{"formula": "SrAg2In", "sg": "F-43m", "xc": "DFT-r2SCAN", "remark": "without LO-TO splitting", "highest zone-center phonon [cm-1]": 154}
{"formula": "BaO3Sn2", "sg": "Imma, No. 74", "xc": "DFT-HSE06", "lattice constant a [Å]": 6.223, "lattice constant b [Å]": 8.087, "lattice constant c [Å]": 10.31, "density [g/cm³]": 5.413, "mean distance to the nearest neighbour [Å]": 2.179}
{"formula": "wurtzite cadmium(II) sulfide", "sg": "P6_3mc, No. 186", "case": "-2% axial strain in the [0001] direction", "xc": "MGGAC", "calculated band gap [eV]": 2.24, "measured": "unstrained CdS (P63mc): band gap = 2.4 eV (295 K)"}
{"formula": "O5VW", "sg": "P4/n, No. 85", "xc": "HISS", "remark": "doubtful", "electron effective mass [m_e]": 1.12}
{"formula": "BeCdTe4Zn2", "sg": "P-4m2, No. 115", "xc": "DFT-PBEsol", "static dielectric constant": 11.0}
{"formula": "NiO6Zn5", "sg": "C2/m, No. 12", "case": "[100], [010] shear strain component = +4.5%", "xc": "PET-OMat-S (machine-learned potential)", "energy relative to the unstrained cell [meV/atom]": 4.265, "shear stress [GPa]": 3.082}
{"formula": "Mg2NbPd3", "sg": "P4/mmm, No. 123", "xc": "DFT-r2SCAN", "volume [Å³/atom]": 15.7}
{"formula": "BaIrO6Rh", "sg": "P312, No. 149", "case": "+1% axial strain along [0001] at fixed cross-section", "xc": "DFT-PBEsol", "density of states within about 0.2 eV of the Fermi level [states/eV per atom]": 0.671, "energy relative to the unstrained cell [meV/atom]": 0.407, "uniaxial stress, positive in tension [GPa]": 0.894}
{"formula": "CaZn3W4O16", "sg": "P2", "xc": "r2SCAN+D3(BJ)-ATM", "calculated smallest direct gap [eV]": 3.607}
{"formula": "GaAl2Ge", "sg": "R3m", "xc": "TM", "density of states within about 0.2 eV of the Fermi level [states/eV per atom]": 0.276, "mean Fermi velocity [10⁵ m/s]": 9.982}
{"formula": "BCaN2Na", "sg": "I-4m2, No. 119", "xc": "DFT-HSE06", "volume [Å³/atom]": 17.8}
{"formula": "Mo2WZr", "sg": "Fm-3m, No. 225", "xc": "DFT-HSE06", "density of states within about 0.2 eV of the Fermi level [states/eV per atom]": 0.714, "mean Fermi velocity [10⁵ m/s]": 6.646}
{"formula": "CPZr2", "sg": "P4/mmm, No. 123", "xc": "DFT-r2SCAN", "volume [Å³/atom]": 15.9}
{"formula": "O4Sn3Zn", "sg": "Amm2, No. 38", "case": "(001)-plane biaxial strain: -2%", "xc": "rVV10", "remark": "without LO-TO splitting", "highest zone-center phonon [cm-1]": 510}
{"formula": "LaYTl2S4", "sg": "P2/m", "xc": "MS1", "hole mass (harmonic mean over directions) [m_e]": 0.401}
{"formula": "LiFeO3", "sg": "R-3", "xc": "DFT-PBEsol", "bulk modulus [GPa]": 98}
{"formula": "silicon monophosphide (SiP)", "sg": "P-3m1, No. 164", "case": "(0001)-plane biaxial strain: -2%", "xc": "PET-OMat-S+D3(BJ) (machine-learned potential)", "volume [Å³/atom]": 18.8, "measured": "unstrained SiP (Cmc21): volume = 20.64 Å³/atom (293 K, diffraction)"}
{"formula": "CGeSi8", "sg": "R3m, No. 160", "case": "at 16 gigapascals", "xc": "DFT-HSE06", "density of states within about 0.2 eV of the Fermi level [states/eV per atom]": 0.046}
{"formula": "Al3LaNi", "sg": "I-4m2, No. 119", "case": "in the unit cell of LaNiGa3", "xc": "DFT-r2SCAN", "remark": "without LO-TO splitting", "highest zone-center phonon [cm-1]": 427}
{"formula": "LaScGa2", "sg": "Cmmm", "xc": "HISS", "volume [Å³/atom]": 22.5}
{"formula": "zinc telluride (ZnTe)", "case": "at 4 gigapascals", "xc": "PET-OMat-S (machine-learned potential)", "volume [Å³/atom]": 27.3, "measured": "ZnTe (F-43m) at ambient pressure: volume = 28.08 Å³/atom (diffraction)"}
{"formula": "fergusonite LaNbO4", "sg": "C2/c", "case": "-2.4% biaxial strain in the (001) plane", "xc": "DFT-PBEsol", "static dielectric constant": 22.2, "measured": "unstrained LaNbO4 (C2/c): static permittivity = 19.3 (microwave dielectric ceramic)"}
{"formula": "HfPt2S4Se2", "sg": "P-3m1, No. 164", "xc": "rev-vdW-DF2", "lowest optical phonon at the zone centre (negative if imaginary) [cm⁻¹]": 17.46}
{"formula": "Cs2O4PTl", "sg": "Imm2, No. 44", "xc": "DFT-PBEsol", "mean electronic relative permittivity": 3.397, "long-wavelength refractive index (mean over directions)": 1.843}